Simulation summary

cubic cobalt(II) oxide in Fm-3m
functional: MS2
mean atomic volume: 9 Å3/atom
lab value: volume 9.71 Å³/atom (diffraction)

GdNi in Cmcm
functional: DFT-PBE
lattice parameter a: 3.764 Å
cell parameter along the b axis: 10.371 Å
unit cell dimension c: 4.227 Å
lab value: a = 3.778, b = 10.365, c = 4.221 Å (diffraction, on the paper's own axes)

ZnNa$_{2}$Ge$_{2}$Se$_{6}$ in I4/mcm
functional: RPBE
lattice parameter a: 8.236 Å
unit cell dimension c: 19.384 Å
lab value: a = 7.757, c = 18.734 Å (293 K, diffraction)

monteponite (cadmium oxide)
functional: vdW-DF3-opt2
v$_{L}$: 5.02 km s⁻¹
transverse speed of sound: 2.45 km s⁻¹
T$_{D}$: 347 K
lab value: Debye temperature 415 K (cubic)